Relaxed structures from a DFT study of Ba on W's site in WS2 (P63/mmc)

They can include metastable forms and reference structures, such as a clean host or a free molecule. Learned potentials proposed many of the starting structures, and made any amorphous part.

A periodic cell (BaS76W37, charge +1, atomic moments summing to 0.9 μB), relaxed in r2SCAN+rVV10:
114
Lattice="-11.0967 -8.2372 0 -12.6819 5.4914 0 -6.341 0 -12.4942" pbc="T T T"
S -17.449 -3.781 -11.174
S -27.851 -2.229 -11.174
S -8.561 0.545 -11.174
S -20.557 -4.586 -10.895
S -14.346 -4.622 -10.874
S -9.671 -1.974 -10.873
S -25.139 -1.897 -10.869
S -19.077 -1.586 -10.872
S -15.806 -1.608 -10.865
S -11.287 0.849 -10.868
S -15.673 3.507 -10.865
S -19.016 3.711 -10.898
S -23.704 -4.607 -10.844
S -12.74 -1.876 -10.841
S -22.139 -1.821 -10.831
S -23.808 0.875 -10.835
S -14.256 0.915 -10.81
S -20.64 0.966 -10.837
S -17.44 0.996 -10.839
Ba -17.402 -6.383 -10.509
W -14.082 -6.529 -9.362
W -19.025 -3.445 -9.394
W -15.87 -3.441 -9.361
W -8.088 -1.002 -9.384
W -9.662 1.734 -9.381
W -17.26 4.475 -9.393
W -25.261 -3.706 -9.276
W -22.132 -3.675 -9.293
W -12.728 -3.703 -9.289
W -11.176 -0.969 -9.279
W -23.712 -0.931 -9.254
W -20.617 -0.835 -9.254
W -17.442 -0.804 -9.276
W -22.246 1.794 -9.257
W -19.041 1.893 -9.293
W -14.248 -0.887 -9.239
W -15.824 1.808 -9.239
W -12.7 1.829 -9.242
S -15.78 -7.347 -8.004
S -17.434 -4.498 -8.004
S -7.948 0.899 -8.031
S -20.496 -4.62 -7.835
S -14.374 -4.64 -7.827
S -6.334 -1.71 -7.836
S -11.148 -4.595 -7.694
S -25.282 -1.872 -7.711
S -22.141 -1.856 -7.695
S -12.712 -1.9 -7.692
S -9.565 -1.858 -7.722
S -19.021 -1.753 -7.719
S -15.866 -1.75 -7.701
S -14.255 0.918 -7.657
S -11.126 0.875 -7.713
S -20.608 0.982 -7.693
S -17.478 0.991 -7.693
S -15.788 3.651 -7.712
S -12.594 3.662 -7.691
S -17.437 -6.405 -4.677
S -14.265 -6.411 -4.669
S -22.188 -3.656 -4.663
S -19.02 -3.659 -4.672
S -15.856 -3.657 -4.674
S -12.679 -3.661 -4.662
S -9.516 -3.659 -4.662
S -20.609 -0.916 -4.662
S -17.436 -0.912 -4.664
S -14.266 -0.913 -4.663
S -11.096 -0.913 -4.664
S -7.926 -0.911 -4.672
S -4.754 -0.912 -4.671
S -19.02 1.837 -4.667
S -15.853 1.832 -4.663
S -12.681 1.83 -4.665
S -9.509 1.83 -4.673
S -14.268 4.582 -4.662
S -11.095 -6.405 -4.643
W -12.687 -7.323 -3.094
W -20.603 -4.578 -3.109
W -17.437 -4.575 -3.111
W -14.273 -4.574 -3.115
W -11.096 -4.569 -3.092
W -7.922 -4.571 -3.11
W -22.186 -1.832 -3.092
W -19.019 -1.831 -3.106
W -15.852 -1.83 -3.106
W -12.682 -1.826 -3.104
W -9.508 -1.825 -3.106
W -6.34 -1.826 -3.108
W -17.438 0.918 -3.105
W -14.267 0.917 -3.104
W -11.094 0.917 -3.106
W -7.924 0.918 -3.112
W -4.759 0.917 -3.111
W -15.855 3.662 -3.105
W -12.68 3.659 -3.11
S -14.281 -6.396 -1.552
S -11.096 -6.405 -1.526
S -22.19 -3.676 -1.549
S -19.019 -3.662 -1.546
S -15.854 -3.66 -1.547
S -12.698 -3.655 -1.549
S -9.497 -3.652 -1.548
S -6.34 -3.655 -1.544
S -20.594 -0.905 -1.548
S -17.435 -0.914 -1.545
S -14.269 -0.912 -1.543
S -11.095 -0.912 -1.542
S -7.922 -0.909 -1.547
S -4.757 -0.911 -1.545
S -15.854 1.831 -1.543
S -12.68 1.831 -1.543
S -9.507 1.829 -1.548
S -6.343 1.833 -1.55
S -14.265 4.564 -1.549

A periodic cell (BaS76W37, charge -4), relaxed in r2SCAN+rVV10:
114
Lattice="-11.0967 -8.2372 0 -12.6819 5.4914 0 -6.341 0 -12.4942" pbc="T T T"
S -17.443 -4.182 -11.051
S -28.192 -2.026 -11.05
S -8.269 0.714 -11.052
S -9.623 -1.912 -10.95
S -19.042 -1.694 -10.95
S -15.85 -1.709 -10.952
S -11.207 0.858 -10.952
S -15.75 3.596 -10.952
S -23.72 -4.6 -10.942
S -20.56 -4.599 -10.891
S -14.315 -4.61 -10.891
S -25.24 -1.885 -10.95
S -12.735 -1.873 -10.942
S -22.143 -1.839 -10.938
S -23.815 0.874 -10.938
S -14.269 0.915 -10.95
S -20.629 0.965 -10.938
S -17.45 0.98 -10.942
S -19.03 3.716 -10.891
W -14.1 -6.485 -9.37
Ba -17.438 -6.407 -9.37
W -25.284 -3.702 -9.37
W -22.148 -3.674 -9.371
W -12.72 -3.697 -9.371
W -19.042 -3.474 -9.371
W -15.84 -3.485 -9.371
W -23.723 -0.954 -9.371
W -11.175 -0.966 -9.371
W -8.081 -1.023 -9.371
W -14.278 -0.881 -9.371
W -20.606 -0.845 -9.371
W -17.445 -0.823 -9.371
W -22.259 1.8 -9.371
W -15.82 1.82 -9.371
W -12.711 1.805 -9.37
W -9.676 1.756 -9.371
W -19.038 1.879 -9.371
W -17.294 4.474 -9.371
S -20.56 -4.599 -7.851
S -19.03 3.716 -7.851
S -14.315 -4.609 -7.85
S -11.133 -4.617 -7.803
S -25.24 -1.884 -7.791
S -12.735 -1.872 -7.8
S -9.623 -1.912 -7.791
S -22.143 -1.839 -7.804
S -19.041 -1.694 -7.792
S -15.851 -1.709 -7.79
S -14.269 0.915 -7.792
S -11.207 0.857 -7.79
S -20.629 0.965 -7.803
S -17.45 0.98 -7.8
S -15.75 3.596 -7.79
S -12.622 3.637 -7.8
S -15.51 -7.517 -7.69
S -17.444 -4.182 -7.691
S -8.269 0.714 -7.689
S -17.437 -6.406 -4.704
S -14.26 -6.404 -4.687
S -11.096 -6.405 -4.674
S -22.195 -3.655 -4.684
S -19.03 -3.657 -4.691
S -15.848 -3.659 -4.693
S -12.679 -3.663 -4.684
S -9.516 -3.664 -4.681
S -20.614 -0.915 -4.681
S -17.44 -0.915 -4.689
S -14.265 -0.915 -4.685
S -11.097 -0.917 -4.688
S -7.926 -0.92 -4.692
S -4.756 -0.918 -4.69
S -19.025 1.831 -4.689
S -15.854 1.832 -4.685
S -12.684 1.834 -4.686
S -9.516 1.836 -4.693
S -14.268 4.582 -4.683
W -12.682 -7.32 -3.113
W -20.61 -4.574 -3.122
W -17.439 -4.574 -3.136
W -14.268 -4.574 -3.124
W -11.098 -4.575 -3.111
W -7.925 -4.575 -3.122
W -22.195 -1.829 -3.11
W -19.024 -1.83 -3.123
W -15.854 -1.831 -3.127
W -12.681 -1.831 -3.121
W -9.511 -1.83 -3.124
W -6.34 -1.831 -3.124
W -17.44 0.915 -3.124
W -14.268 0.916 -3.123
W -11.097 0.916 -3.127
W -7.926 0.917 -3.137
W -4.756 0.917 -3.133
W -15.853 3.663 -3.123
W -12.683 3.663 -3.123
S -14.275 -6.403 -1.559
S -22.195 -3.665 -1.554
S -19.02 -3.662 -1.563
S -15.857 -3.662 -1.564
S -12.688 -3.659 -1.554
S -9.507 -3.657 -1.555
S -6.341 -3.659 -1.557
S -20.604 -0.912 -1.555
S -17.437 -0.916 -1.562
S -14.27 -0.915 -1.562
S -11.096 -0.913 -1.56
S -7.925 -0.909 -1.567
S -4.757 -0.91 -1.563
S -15.854 1.831 -1.562
S -12.682 1.83 -1.559
S -9.509 1.828 -1.567
S -6.343 1.833 -1.574
S -14.268 4.574 -1.556
S -11.098 -6.406 -1.542

A periodic cell (BaS76W37, charge -3, atomic moments summing to 0.7 μB), relaxed in r2SCAN+rVV10 with forces of up to 0.10 eV/Å left:
114
Lattice="-11.0967 -8.2372 0 -12.6819 5.4914 0 -6.341 0 -12.4942" pbc="T T T"
S -17.443 -4.17 -11.025
S -28.189 -2.026 -11.025
S -9.627 -1.918 -10.951
S -15.845 -1.696 -10.953
S -8.268 0.714 -11.025
S -14.265 0.916 -10.953
S -23.714 -4.599 -10.944
S -20.553 -4.602 -10.891
S -14.319 -4.612 -10.892
S -25.229 -1.887 -10.949
S -12.734 -1.877 -10.942
S -22.141 -1.84 -10.939
S -19.046 -1.681 -10.949
S -23.816 0.873 -10.938
S -11.214 0.856 -10.949
S -20.629 0.968 -10.94
S -17.449 0.983 -10.943
S -15.744 3.59 -10.95
S -19.029 3.717 -10.893
W -14.095 -6.494 -9.37
Ba -17.435 -6.404 -9.359
W -25.275 -3.705 -9.372
W -22.141 -3.676 -9.372
W -12.722 -3.7 -9.372
W -19.033 -3.465 -9.371
W -15.843 -3.472 -9.371
W -23.718 -0.953 -9.372
W -11.179 -0.972 -9.372
W -8.085 -1.025 -9.371
W -14.273 -0.878 -9.373
W -20.611 -0.841 -9.372
W -17.444 -0.816 -9.373
W -9.674 1.745 -9.371
W -22.258 1.797 -9.372
W -15.816 1.816 -9.373
W -12.714 1.81 -9.373
W -19.038 1.882 -9.372
W -17.287 4.475 -9.371
S -20.554 -4.601 -7.851
S -19.028 3.716 -7.85
S -14.317 -4.611 -7.85
S -11.133 -4.618 -7.806
S -25.227 -1.887 -7.794
S -12.734 -1.876 -7.803
S -9.628 -1.919 -7.793
S -22.141 -1.839 -7.806
S -19.046 -1.679 -7.795
S -15.844 -1.694 -7.791
S -14.265 0.915 -7.793
S -11.216 0.855 -7.795
S -20.629 0.969 -7.805
S -17.448 0.984 -7.803
S -15.742 3.588 -7.794
S -12.617 3.638 -7.801
S -15.499 -7.523 -7.711
S -17.442 -4.16 -7.711
S -8.276 0.71 -7.711
S -17.436 -6.406 -4.705
S -14.259 -6.405 -4.687
S -11.095 -6.405 -4.671
S -22.194 -3.655 -4.681
S -19.029 -3.657 -4.691
S -15.847 -3.659 -4.692
S -12.678 -3.663 -4.682
S -9.516 -3.665 -4.679
S -20.613 -0.914 -4.679
S -17.44 -0.914 -4.688
S -14.265 -0.914 -4.685
S -11.097 -0.917 -4.686
S -7.927 -0.921 -4.691
S -4.755 -0.919 -4.692
S -19.025 1.83 -4.687
S -15.853 1.831 -4.685
S -12.683 1.834 -4.685
S -9.516 1.836 -4.692
S -14.266 4.581 -4.682
W -12.682 -7.32 -3.113
W -20.609 -4.574 -3.123
W -17.437 -4.574 -3.137
W -14.267 -4.575 -3.124
W -11.097 -4.575 -3.11
W -7.925 -4.575 -3.121
W -22.193 -1.829 -3.11
W -19.023 -1.829 -3.123
W -15.852 -1.83 -3.127
W -12.681 -1.83 -3.122
W -9.511 -1.83 -3.124
W -6.34 -1.83 -3.126
W -17.438 0.917 -3.125
W -14.267 0.917 -3.123
W -11.097 0.917 -3.126
W -7.926 0.916 -3.138
W -4.755 0.917 -3.135
W -15.852 3.663 -3.124
W -12.681 3.663 -3.122
S -14.275 -6.405 -1.562
S -22.192 -3.665 -1.555
S -19.019 -3.662 -1.565
S -15.856 -3.662 -1.566
S -12.688 -3.658 -1.556
S -9.507 -3.656 -1.555
S -6.34 -3.659 -1.56
S -20.602 -0.912 -1.555
S -17.435 -0.915 -1.564
S -14.269 -0.914 -1.563
S -11.096 -0.913 -1.562
S -7.924 -0.91 -1.568
S -4.756 -0.911 -1.566
S -15.853 1.831 -1.563
S -12.681 1.831 -1.56
S -9.507 1.828 -1.569
S -6.342 1.832 -1.577
S -14.268 4.573 -1.557
S -11.098 -6.406 -1.543

A periodic cell (BaS36W17), relaxed in r2SCAN+rVV10 with forces of up to 0.15 eV/Å left:
54
Lattice="9.5115 0 0 4.7557 8.2372 0 0 0 12.4942" pbc="T T T"
S 1.945 0.727 1.416
S 7.616 0.751 1.431
S 9.52 4.09 1.427
S 4.776 0.904 1.483
S 7.99 6.453 1.533
S 11.081 6.454 1.492
S 3.11 3.644 1.599
S 6.388 3.668 1.604
S 4.768 6.459 1.601
Ba 9.556 1.874 3.006
W 3.332 1.763 3.131
W 6.217 1.775 3.126
W 4.738 4.575 3.125
W 7.946 4.74 3.123
W 11.104 4.768 3.133
W 6.479 7.276 3.113
W 12.562 7.267 3.123
W 9.541 7.355 3.128
S 6.387 3.668 4.643
S 4.773 6.463 4.639
S 3.122 3.648 4.659
S 7.979 6.456 4.719
S 1.885 0.768 4.778
S 7.679 0.788 4.764
S 4.781 0.904 4.773
S 9.522 4.016 4.785
S 11.087 6.459 4.766
S 3.172 1.827 7.803
S 6.342 1.827 7.801
S 9.513 1.826 7.798
S 4.756 4.573 7.796
S 7.924 4.572 7.802
S 11.099 4.572 7.801
S 6.34 7.317 7.803
S 9.513 7.319 7.802
S 12.683 7.318 7.801
W 1.59 0.916 9.362
W 4.761 0.917 9.36
W 7.932 0.916 9.361
W 3.177 3.662 9.359
W 6.343 3.662 9.359
W 9.516 3.661 9.359
W 4.76 6.404 9.358
W 7.93 6.407 9.359
W 11.103 6.407 9.358
S 3.173 1.829 10.917
S 6.34 1.828 10.918
S 9.511 1.828 10.924
S 4.756 4.572 10.922
S 7.923 4.573 10.915
S 11.1 4.573 10.915
S 6.34 7.314 10.917
S 9.513 7.318 10.918
S 12.683 7.316 10.917

A periodic cell (BaS36W17, charge +1, net moment 1 μB), relaxed in HSE06:
54
Lattice="9.5115 0 0 4.7557 8.2372 0 0 0 12.4942" pbc="T T T"
S 2.194 0.587 1.381
S 7.321 0.577 1.382
S 9.525 4.34 1.377
S 4.763 0.884 1.602
S 7.972 6.433 1.628
S 11.069 6.433 1.61
S 3.119 3.628 1.666
S 6.363 3.636 1.661
S 4.746 6.438 1.661
Ba 9.501 1.815 2.122
W 3.272 1.757 3.216
W 6.234 1.77 3.209
W 4.736 4.56 3.2
W 7.929 4.684 3.162
W 11.082 4.695 3.203
W 6.439 7.264 3.162
W 9.515 7.324 3.223
W 12.576 7.261 3.2
S 1.617 0.892 4.591
S 7.918 0.91 4.58
S 9.508 3.702 4.594
S 3.125 3.638 4.724
S 6.374 3.653 4.709
S 4.763 6.434 4.708
S 4.763 0.895 4.825
S 7.937 6.41 4.788
S 11.084 6.419 4.816
S 3.166 1.825 7.808
S 6.346 1.824 7.807
S 9.512 1.831 7.822
S 4.756 4.575 7.799
S 7.934 4.572 7.807
S 11.089 4.572 7.806
S 6.342 7.33 7.808
S 9.512 7.323 7.808
S 12.681 7.328 7.806
W 3.177 3.666 9.346
W 6.345 3.665 9.346
W 4.761 6.41 9.346
W 1.592 0.919 9.365
W 4.762 0.92 9.353
W 7.931 0.919 9.363
W 9.517 3.668 9.364
W 7.931 6.41 9.35
W 11.102 6.41 9.351
S 3.178 1.837 10.899
S 6.336 1.836 10.898
S 9.511 1.83 10.919
S 4.756 4.575 10.896
S 7.915 4.58 10.898
S 11.107 4.58 10.897
S 6.339 7.311 10.898
S 9.511 7.319 10.9
S 12.684 7.312 10.898

A periodic cell (BaS36W17, charge -1, net moment 1 μB), relaxed in HSE06:
54
Lattice="9.5115 0 0 4.7557 8.2372 0 0 0 12.4942" pbc="T T T"
S 2.065 0.641 1.398
S 7.451 0.636 1.37
S 9.519 4.252 1.379
S 4.764 0.885 1.595
S 6.395 3.642 1.649
S 4.767 6.424 1.649
S 11.08 6.438 1.614
S 7.981 6.456 1.606
S 3.148 3.647 1.657
Ba 9.507 1.853 2.54
W 3.278 1.765 3.187
W 6.241 1.767 3.182
W 4.773 4.567 3.175
W 7.941 4.721 3.151
W 11.101 4.692 3.178
W 6.454 7.261 3.155
W 9.521 7.336 3.205
W 12.607 7.269 3.171
S 1.694 0.859 4.675
S 7.829 0.859 4.672
S 3.159 3.658 4.695
S 6.397 3.653 4.684
S 9.516 3.813 4.685
S 4.772 6.425 4.689
S 4.763 0.901 4.806
S 7.954 6.432 4.783
S 11.103 6.422 4.781
S 3.181 1.836 7.821
S 6.357 1.835 7.821
S 9.525 1.839 7.827
S 4.769 4.584 7.814
S 7.942 4.582 7.821
S 11.106 4.582 7.821
S 6.354 7.334 7.822
S 9.525 7.33 7.822
S 12.695 7.334 7.82
W 1.603 0.927 9.376
W 4.774 0.928 9.369
W 7.944 0.927 9.376
W 3.19 3.673 9.365
W 6.356 3.673 9.365
W 9.529 3.673 9.376
W 4.773 6.416 9.365
W 7.943 6.418 9.368
W 11.115 6.417 9.368
S 3.188 1.842 10.917
S 6.351 1.842 10.917
S 9.524 1.839 10.93
S 4.769 4.583 10.917
S 7.932 4.586 10.915
S 11.118 4.585 10.916
S 6.352 7.322 10.916
S 9.526 7.328 10.917
S 12.697 7.323 10.916

A periodic cell (BaS36W17, charge -2, net moment 2 μB), relaxed in HSE06 with forces of up to 0.14 eV/Å left:
54
Lattice="9.5115 0 0 4.7557 8.2372 0 0 0 12.4942" pbc="T T T"
S 1.882 0.745 1.435
S 7.643 0.754 1.438
S 9.511 4.009 1.44
S 4.766 0.885 1.508
S 7.959 6.427 1.539
S 11.073 6.434 1.514
S 3.135 3.643 1.604
S 6.363 3.653 1.602
S 4.757 6.429 1.602
W 3.283 1.753 3.118
W 6.23 1.775 3.119
Ba 9.517 1.835 3.134
W 4.745 4.569 3.119
W 7.928 4.693 3.121
W 11.084 4.711 3.119
W 6.439 7.264 3.118
W 9.519 7.329 3.118
W 12.581 7.256 3.118
S 3.135 3.642 4.633
S 6.362 3.652 4.636
S 4.758 6.43 4.636
S 4.765 0.883 4.728
S 7.958 6.43 4.697
S 11.074 6.434 4.722
S 1.892 0.739 4.806
S 7.634 0.748 4.807
S 9.511 4.019 4.809
S 3.172 1.831 7.818
S 6.341 1.831 7.817
S 9.512 1.831 7.815
S 4.756 4.577 7.813
S 7.924 4.576 7.817
S 11.098 4.577 7.816
S 6.339 7.322 7.818
S 9.511 7.323 7.818
S 12.683 7.324 7.816
W 1.59 0.919 9.368
W 4.76 0.921 9.368
W 7.931 0.92 9.367
W 3.176 3.666 9.367
W 6.342 3.665 9.368
W 9.516 3.666 9.366
W 4.758 6.408 9.367
W 7.928 6.41 9.367
W 11.102 6.41 9.366
S 3.171 1.831 10.919
S 6.343 1.83 10.919
S 9.512 1.832 10.919
S 4.756 4.576 10.922
S 7.925 4.575 10.916
S 11.098 4.577 10.917
S 6.339 7.321 10.918
S 9.512 7.32 10.916
S 12.682 7.322 10.917

A periodic cell (BaS36W17, charge -3, net moment 1 μB), relaxed in HSE06:
54
Lattice="9.5115 0 0 4.7557 8.2372 0 0 0 12.4942" pbc="T T T"
S 1.879 0.746 1.421
S 7.678 0.773 1.432
S 9.511 4.011 1.419
S 4.781 0.886 1.505
S 11.086 6.452 1.515
S 3.117 3.632 1.614
S 6.348 3.659 1.601
S 4.756 6.408 1.601
S 7.943 6.424 1.563
W 3.289 1.728 3.119
W 6.239 1.781 3.118
Ba 9.534 1.849 3.129
W 4.734 4.561 3.119
W 7.919 4.667 3.118
W 11.064 4.727 3.118
W 6.406 7.269 3.121
W 9.528 7.337 3.119
W 12.6 7.259 3.121
S 3.116 3.632 4.624
S 6.349 3.659 4.635
S 4.756 6.406 4.641
S 4.783 0.884 4.731
S 7.945 6.423 4.675
S 11.085 6.449 4.722
S 1.885 0.742 4.824
S 7.672 0.768 4.812
S 9.511 4.019 4.824
S 3.172 1.831 7.817
S 6.341 1.83 7.816
S 9.512 1.831 7.813
S 4.755 4.576 7.812
S 7.922 4.575 7.818
S 11.098 4.577 7.816
S 6.338 7.321 7.818
S 9.51 7.322 7.816
S 12.683 7.324 7.814
W 1.589 0.92 9.367
W 4.76 0.919 9.368
W 7.932 0.92 9.367
W 3.176 3.665 9.367
W 6.341 3.663 9.367
W 9.516 3.665 9.367
W 4.757 6.408 9.367
W 7.928 6.41 9.367
W 11.101 6.411 9.366
S 3.172 1.831 10.919
S 6.343 1.829 10.921
S 9.512 1.831 10.921
S 4.756 4.576 10.923
S 7.923 4.575 10.916
S 11.098 4.577 10.917
S 6.338 7.32 10.917
S 9.511 7.32 10.918
S 12.682 7.322 10.918

A periodic cell (BaS36W17, charge -4), relaxed in HSE06:
54
Lattice="9.5115 0 0 4.7557 8.2372 0 0 0 12.4942" pbc="T T T"
S 1.863 0.746 1.427
S 7.643 0.742 1.412
S 9.513 3.962 1.425
S 4.757 0.88 1.533
S 11.079 6.41 1.539
S 3.161 3.643 1.609
S 6.347 3.647 1.597
S 4.758 6.405 1.603
S 7.939 6.404 1.559
W 3.255 1.755 3.125
W 6.238 1.774 3.12
Ba 9.493 1.797 3.124
W 4.757 4.564 3.123
W 7.922 4.647 3.119
W 11.084 4.662 3.122
W 12.597 7.239 3.127
W 6.412 7.257 3.128
W 9.512 7.309 3.123
S 3.161 3.642 4.638
S 6.351 3.645 4.643
S 4.761 0.879 4.713
S 4.758 6.4 4.652
S 7.942 6.399 4.688
S 11.078 6.405 4.709
S 1.861 0.745 4.825
S 7.646 0.739 4.835
S 9.514 3.962 4.815
S 3.171 1.816 7.819
S 6.34 1.816 7.817
S 9.512 1.818 7.815
S 4.756 4.563 7.813
S 7.921 4.562 7.819
S 11.098 4.563 7.817
S 6.337 7.307 7.819
S 9.51 7.309 7.817
S 12.681 7.312 7.815
W 1.589 0.905 9.371
W 4.76 0.905 9.372
W 7.931 0.906 9.371
W 6.34 3.648 9.371
W 3.176 3.651 9.371
W 9.515 3.652 9.37
W 4.756 6.394 9.371
W 7.927 6.395 9.371
W 11.102 6.397 9.37
S 3.172 1.817 10.926
S 6.343 1.814 10.928
S 9.512 1.817 10.926
S 4.756 4.563 10.929
S 7.922 4.561 10.922
S 11.097 4.564 10.922
S 6.337 7.305 10.923
S 9.511 7.307 10.925
S 12.682 7.308 10.924

A periodic cell (BaS36W17, charge +2), relaxed in HSE06 with forces of up to 0.11 eV/Å left:
54
Lattice="9.5115 0 0 4.7557 8.2372 0 0 0 12.4942" pbc="T T T"
S 2.231 0.588 1.395
S 7.268 0.555 1.407
S 9.542 4.351 1.397
S 4.761 0.881 1.616
S 11.067 6.434 1.627
S 3.144 3.641 1.681
S 6.368 3.63 1.69
S 7.966 6.422 1.667
S 4.746 6.459 1.69
Ba 9.482 1.79 2.007
W 3.266 1.774 3.235
W 6.227 1.771 3.243
W 4.742 4.569 3.225
W 7.942 4.666 3.203
W 11.092 4.681 3.221
W 6.44 7.285 3.203
W 9.512 7.322 3.247
W 12.567 7.26 3.233
S 1.585 0.914 4.59
S 7.942 0.925 4.58
S 9.513 3.657 4.591
S 3.131 3.643 4.748
S 6.375 3.649 4.743
S 4.76 6.444 4.741
S 4.752 0.899 4.846
S 7.935 6.405 4.811
S 11.079 6.409 4.836
S 3.166 1.824 7.795
S 6.345 1.822 7.793
S 9.513 1.831 7.808
S 4.756 4.575 7.784
S 7.937 4.572 7.791
S 11.088 4.573 7.79
S 6.344 7.331 7.792
S 9.51 7.323 7.797
S 12.679 7.329 7.792
W 1.593 0.919 9.346
W 4.762 0.921 9.337
W 7.933 0.918 9.344
W 3.178 3.667 9.326
W 6.347 3.666 9.325
W 9.518 3.67 9.345
W 4.762 6.413 9.326
W 7.933 6.41 9.332
W 11.102 6.41 9.332
S 3.177 1.839 10.881
S 6.337 1.838 10.879
S 9.511 1.83 10.898
S 4.757 4.577 10.874
S 7.916 4.579 10.879
S 11.106 4.581 10.879
S 6.338 7.311 10.88
S 9.511 7.318 10.883
S 12.685 7.313 10.878

A periodic cell (BaS36W17, charge -2), relaxed in HSE06:
54
Lattice="9.5115 0 0 4.7557 8.2372 0 0 0 12.4942" pbc="T T T"
S 1.897 0.737 1.427
S 7.681 0.772 1.448
S 9.517 4.044 1.422
S 4.791 0.875 1.468
S 11.083 6.47 1.484
S 3.071 3.608 1.612
S 6.358 3.653 1.613
S 4.754 6.401 1.611
S 7.946 6.43 1.573
W 3.341 1.713 3.118
W 6.206 1.757 3.118
Ba 9.556 1.869 3.132
W 4.707 4.534 3.119
W 7.928 4.674 3.119
W 11.077 4.778 3.118
W 12.572 7.245 3.12
W 6.406 7.27 3.12
W 9.54 7.346 3.118
S 3.069 3.607 4.624
S 6.358 3.653 4.624
S 4.753 6.4 4.629
S 7.947 6.43 4.664
S 1.906 0.731 4.817
S 7.672 0.767 4.797
S 4.791 0.874 4.768
S 9.516 4.053 4.823
S 11.083 6.468 4.753
S 3.172 1.831 7.82
S 6.341 1.83 7.819
S 9.512 1.831 7.815
S 4.755 4.576 7.814
S 7.922 4.575 7.819
S 11.098 4.577 7.819
S 6.337 7.32 7.82
S 9.509 7.322 7.82
S 12.683 7.323 7.817
W 1.589 0.919 9.367
W 4.76 0.919 9.368
W 7.932 0.92 9.367
W 3.176 3.665 9.367
W 6.341 3.664 9.367
W 9.515 3.665 9.367
W 4.757 6.407 9.367
W 7.927 6.409 9.367
W 11.101 6.411 9.366
S 3.171 1.831 10.917
S 6.343 1.83 10.918
S 9.512 1.831 10.919
S 4.755 4.575 10.921
S 7.922 4.575 10.915
S 11.098 4.577 10.915
S 6.337 7.319 10.916
S 9.51 7.32 10.915
S 12.683 7.322 10.916

A periodic cell (BaS36W17, net moment 2 μB), relaxed in HSE06:
54
Lattice="9.5115 0 0 4.7557 8.2372 0 0 0 12.4942" pbc="T T T"
S 2.135 0.638 1.4
S 7.336 0.569 1.361
S 9.545 4.307 1.387
S 4.76 0.894 1.63
S 7.971 6.449 1.633
S 11.078 6.432 1.632
S 6.413 3.628 1.676
S 3.193 3.67 1.656
S 4.772 6.445 1.667
Ba 9.459 1.819 2.267
W 3.252 1.805 3.196
W 6.249 1.757 3.216
W 4.788 4.578 3.2
W 7.966 4.708 3.184
W 11.12 4.665 3.187
W 6.446 7.283 3.182
W 9.513 7.329 3.225
W 12.601 7.261 3.196
S 1.61 0.906 4.614
S 7.881 0.888 4.627
S 9.519 3.723 4.616
S 6.406 3.65 4.717
S 3.18 3.669 4.724
S 4.778 6.437 4.72
S 4.736 0.91 4.807
S 7.948 6.432 4.801
S 11.097 6.405 4.797
S 3.179 1.835 7.823
S 6.359 1.833 7.821
S 9.526 1.839 7.835
S 4.77 4.584 7.814
S 7.947 4.582 7.822
S 11.105 4.581 7.822
S 6.355 7.338 7.823
S 9.525 7.331 7.823
S 12.694 7.335 7.821
W 1.605 0.928 9.38
W 4.775 0.928 9.369
W 7.944 0.927 9.378
W 3.191 3.674 9.364
W 6.359 3.673 9.362
W 9.53 3.675 9.38
W 4.775 6.418 9.363
W 7.944 6.419 9.367
W 11.116 6.418 9.368
S 3.192 1.845 10.917
S 6.349 1.844 10.914
S 9.524 1.839 10.934
S 4.771 4.584 10.913
S 7.93 4.587 10.914
S 11.121 4.587 10.915
S 6.352 7.32 10.915
S 9.525 7.328 10.917
S 12.698 7.321 10.914

A periodic cell (BaS36W17), relaxed in HSE06 with forces of up to 0.11 eV/Å left:
54
Lattice="9.5115 0 0 4.7557 8.2372 0 0 0 12.4942" pbc="T T T"
S 2.139 0.604 1.391
S 7.423 0.626 1.4
S 9.518 4.298 1.387
S 4.778 0.891 1.587
S 6.371 3.654 1.647
S 4.76 6.434 1.649
S 8.001 6.449 1.602
S 11.082 6.441 1.596
S 3.085 3.613 1.675
Ba 9.551 1.856 2.38
W 7.927 4.718 3.137
W 6.466 7.252 3.135
W 3.309 1.739 3.209
W 6.239 1.78 3.188
W 4.739 4.563 3.183
W 11.084 4.735 3.204
W 9.534 7.336 3.211
W 12.586 7.262 3.185
S 1.7 0.859 4.639
S 7.864 0.877 4.625
S 9.515 3.784 4.646
S 3.125 3.638 4.706
S 6.382 3.668 4.683
S 4.779 6.436 4.683
S 4.79 0.897 4.83
S 7.959 6.425 4.782
S 11.095 6.438 4.822
S 3.179 1.835 7.827
S 6.357 1.835 7.827
S 9.524 1.838 7.837
S 4.768 4.583 7.82
S 7.942 4.58 7.828
S 11.104 4.581 7.827
S 6.353 7.335 7.828
S 9.526 7.332 7.827
S 12.694 7.335 7.826
W 1.602 0.927 9.384
W 4.773 0.928 9.374
W 7.943 0.927 9.383
W 3.189 3.672 9.369
W 6.355 3.673 9.37
W 9.528 3.674 9.383
W 4.772 6.416 9.37
W 7.943 6.418 9.372
W 11.115 6.418 9.373
S 3.189 1.843 10.92
S 6.348 1.843 10.921
S 9.523 1.839 10.939
S 4.768 4.582 10.921
S 7.929 4.587 10.92
S 11.118 4.586 10.919
S 6.351 7.319 10.92
S 9.525 7.328 10.921
S 12.697 7.321 10.92
